[DFT-HSE06] Sc3NO3 [P21/m], (0 1 0) facet, 4.7 Å film: calculated energy gap = 3.3 eV
[DFT-HSE06] chromium diarsenide [Cmc21], (1 0 0) facet, 9.1 Å film: calculated energy gap = 0.0 eV
[DFT-PBEsol] SnTe3 [P4/mmm], (110) surface, 15.7 Å film: calculated energy gap = 0.0 eV
[HISS] LaYAgCu [P4mm], (1 1 0) facet, 5.0 Å film: calculated energy gap = 0.0 eV
[DFT-HSE06] La8P4Se3 [C2/m]: calculated energy gap = 0.0 eV
[DFT-HSE06] Sc4CS3 [I4/mmm], (100) surface, 7.6 Å film: calculated energy gap = 0.0 eV
[HISS] Rh3Sn4, slab model of the (100) surface, about 12 Å thick, with Ni for the outermost Rh: calculated energy gap = 0.0 eV
[r2SCAN+rVV10] Li2Mn2TiSe6 [P-31m]: calculated energy gap = 0.0 eV
[DFT-HSE06] ordered Mg0.4Hg0.6S0.8Se0.2 [I-4m2]: calculated energy gap = 1.4 eV
[DFT-HSE06] HfPd2Cu, slab model of the (100) surface, about 8 Å thick ({110} on the underlying tetragonal axes): calculated energy gap = 0.0 eV
[HSE06@PBE] Ba3SrTaNbO9 [P3m1]: calculated energy gap = 5.1 eV
[r2SCAN+D3(BJ)-ATM] TiAu2 [I4/mmm], (101) surface, 6.3 Å film: calculated energy gap = 0.0 eV
[DFT (LDA)] Ga6PAs5 [C2], (1 0 0) facet, 6.0 Å film: calculated energy gap = 0.3 eV
[DFT-HSE06] BaCu2Se2 [Pnma], (001) surface, 5.3 Å film: calculated energy gap = 1.4 eV [experiment: bulk BaCu2Se2 (Pnma): band gap 1.63 eV (diffuse reflectance)]
[HISS] V9Mo2 [C2/m], (1 1 0) facet, 4.0 Å film: calculated energy gap = 0.0 eV
[HISS] CdZn2SSe2 [I-4m2], (1 0 0) facet, 10.0 Å film: calculated energy gap = 2.9 eV
[HSE12] BaNiO3 [P63mc]: calculated energy gap = 3.6 eV
[vdW-DF2] BaCo2N2 [I4/mcm], (101) surface, 10.0 Å film: calculated energy gap = 0.0 eV
[DFT-r2SCAN] Fe2SnPb3 [Fmm2]: calculated energy gap = 0.0 eV
[PBEsol+D3(BJ)] MgSnSi2O6 [R3], sheet, 3 layers: calculated energy gap = 1.8 eV
[DFT-HSE06] Zn3Cd3SeSTe4 [Cm]: calculated energy gap = 1.6 eV
[DFT-r2SCAN] Zr2FeIn [P4/mmm], (1 1 0) facet, 6.7 Å film: calculated energy gap = 0.0 eV
[OFR2] MgNi4As2 [P42/mnm]: calculated energy gap = 0.0 eV
[r2SCAN+D3(BJ)-ATM] SrMg5P4 [P-3m1], (11-20) surface, 4.2 Å film: calculated energy gap = 1.8 eV